compound & space group & system & theory & remark & result & experiment \\
\hline
HfRu3 & Pm-3m & - & LDA & doubtful & total magnetic moment per atom 0.00 μB/atom & - \\
InAlN2 & P3m1 & (0001) in-plane biaxial strain of +1.5%, no out-of-plane cell relaxation & PBE & - & mean nearest-neighbour distance 1.984 Å; d_min(N–first shell) 1.887 Å; d_max from N to its first coordination shell 2.219 Å & - \\
Al2PAs & P3m1 & in the unit cell of Ga2PAs & PBE & - & incompressibility 73 GPa & - \\
Sn2OH2 & C2/m & - & HSE06@PBE & - & theoretical smallest direct gap 0.784 eV & - \\
Cu3Se2 & P4mm & - & PBE & - & mean atomic volume 17.4 Å^3/atom & Cu3Se2 (P-421m): volume 17.54 Å³/atom (diffraction) \\
BiSbSeTe2 & - & two-dimensional structure & PBE+D3(BJ) & - & EA 4.34 eV & - \\
Ti3Nb3C2N4 & P3m1 & - & MACE-MPA-0 (machine-learned potential) & - & softest optical mode frequency at q = 0 (negative if unstable) 84.82 cm-1 & - \\
ZrTiN2 & P-6m2 & (0001) in-plane biaxial strain of +1.5% & SCAN & - & mean atomic volume 11.1 Å^3/atom & - \\
Li2Br3 & R-3c & at 8 GPa & PBEsol & - & theoretical band gap 0.00 eV & - \\
Zn4SSeTe2 & R3m & - & PBE & - & theoretical smallest direct gap 0.377 eV & - \\
WTeSe6 & R-3 & - & PBE & - & density of states N(E) averaged over approximately EF ± 0.2 eV 0.592 states/eV per atom & - \\
lead(II) selenide & Cmcm & - & rev-vdW-DF2 & - & ΔEf -0.53 eV atom⁻¹ & PbSe (clausthalite, Fm-3m): formation enthalpy -24.6 kcal/mol \\
Ba2ScTaO6 & P4/mmm & uniaxially strained by +1.5% along [100] & PBEsol & without LO-TO splitting & highest-frequency Γ mode without LO–TO splitting 758 cm-1 & - \\
TiMoSe2Te2 & P-6m2 & - & PBE+D3(BJ) & - & ΔEf -0.57 eV atom⁻¹ & - \\
bismuth scandate & P4mm & under an applied pressure of 8 GPa & PBEsol & - & softest optical mode frequency at q = 0 (negative if unstable) -100.3 cm-1 & - \\
LaLuF6 & P2/m & - & r2SCAN & - & mean atomic volume 15.8 Å^3/atom & - \\